| Formula | Space group | Case | Functional | Mean atomic volume [Å3/atom] | measured |
|---|---|---|---|---|---|
| HfSnO4 | I41/a | at 12 GPa | PBEsol | 10.6 | - |
| Pb2HfTiO6 (lead hafnium titanium oxide) | Pmm2, No. 25 | - | SevenNet-0 (machine-learned potential) | 14.0 | - |
| Ta2TiVC4 (tantalum titanium vanadium carbide) | Pmmm, No. 47 | +0.8% biaxial strain in the (010) plane | PBEsol | 10.4 | - |
| rock-salt GeS | Fm-3m | - | PBE+SOC | 20.1 | GeS (Pnma): volume 20.54 Å³/atom (diffraction) |
| WHfCAl | R3m | - | MACE-MPA-0 (machine-learned potential) | 15.0 | - |
| chalcopyrite GeP2Zn | I-42d, No. 122 | - | PBE+U | 20.5 | volume 20.05 Å³/atom (diffraction) |
| Tl3AsSe3 | R3m | at 2 GPa | PBE | 28.5 | Tl3AsSe3 (R3m) at ambient pressure: volume 28.50 Å³/atom (diffraction) |
| S3Sb2 | Pnma, No. 62 | +1.5% uniaxial strain along [010] | CHGNet 0.3.0+D3(BJ) (machine-learned potential) | 21.8 | unstrained S3Sb2 (Pnma): volume 24.16 Å³/atom (diffraction) |